With r²SCAN+D3(BJ), we obtain for trigonal Cd2AsCl (P3m1) a mean atomic volume of 28.7 A^3/atom.
Calculations on VNiSi (F-43m) (+1.5% biaxial strain in the (111) plane) with PBEsol yield a mean atomic volume of 13.5 A^3/atom.
Calculations on monoclinic ordered In0.5Al1.5O3 (Cm) with PBEsol yield a mean atomic volume of 10.0 A^3/atom.
With PBEsol, we obtain for alpha-Ti a mean atomic volume of 16.7 A^3/atom. Experiment gives it a volume of 17.66 Å³/atom (diffraction).
Calculations on hexagonal ordered Hf0.25Ti0.75 (P-6m2) with PET-OMAD-S (machine-learned potential) yield a mean atomic volume of 18.0 A^3/atom.
With PBEsol, we obtain for monoclinic PtNi3GeSi3 (Pm) a mean atomic volume of 12.9 A^3/atom.
With r2SCAN, we obtain for tetragonal ZrO2 a mean atomic volume of 11.3 A^3/atom. Experiment gives ZrO2 (P42/nmc) a volume of 11.16 Å³/atom (diffraction).
Calculations on K2AgTiF6 (Fm-3m) with PBE (remark: doubtful: the cells may be in different spin or electronic states, so their differences needn't come from the stated change) yield a mean atomic volume of 17.3 A^3/atom.
Calculations on marcasite FeS2 (+3% biaxial strain in the (001) plane) with LDA yield a mean atomic volume of 13.3 A^3/atom. Measurements on unstrained FeS2 (Pnnm) find a volume of 13.61 Å³/atom (diffraction).
Calculations on cubic Cu6FeGeS8 (F-43m) (-0.8% biaxial strain in the (001) plane) with PET-OMat-S (machine-learned potential) yield a mean atomic volume of 17.9 A^3/atom.
Calculations on Ba2SnTiO6 (P4/mmm) (at 16 GPa) with PBE yield a mean atomic volume of 12.7 A^3/atom.
With PBE+D3(BJ), we obtain for trigonal Pt3S2Se4 (P3m1) (+0.5% biaxial strain in the (0001) plane) a mean atomic volume of 18.9 A^3/atom.